compound	symmetry	system	theory	result	observed
tetragonal Sb2O3	#92	-	DFT-r2SCAN	ρ 4.82 g cm⁻³; crystal binding energy relative to isolated atoms 4.09 eV atom⁻¹	Sb2O3 (phase not stated): cohesive energy = 4.0547 eV per atom (0 K); Sb2O3 (valentinite, Pccn): density = 5.76 g/cm³ (printed as specific gravity)
tetragonal ordered Sn0.25Si0.75S2	#81	-	DFT-r2SCAN	formation enthalpy -0.66 eV atom⁻¹	-
orthorhombic RbClO4	#52	-	DFT-r2SCAN	r2SCAN high-frequency relative permittivity 2.08	-
Ca3BiI3	Pm-3m	-	r2SCAN+rVV10	formation enthalpy -1.59 eV atom⁻¹	-
orthorhombic Fe5LiO8	#74	-	r2SCAN+U	ρ 4.70 g cm⁻³; signed distance to the hull of all other phases (positive above) 32 meV atom⁻¹	Li0.5Fe2.5O4 (P4332): density = 4.75 g/cm³ (ordered structure, x-ray)
tetragonal CuCsO2	#141	-	DFT-PBE	atomic volume 23.1 Å³ per atom	CuCsO2 (Cmcm): volume = 21.59 Å³/atom (diffraction)
orthorhombic IrRuFe	#38	transition: Néel	PBE force theorem, Monte Carlo	Néel temperature T_N from force-theorem exchange parameters 584 K	-
monoclinic MnNa2TeO6	#14	-	DFT-r2SCAN	total magnetic moment per atom 0.30 μ_B/atom	-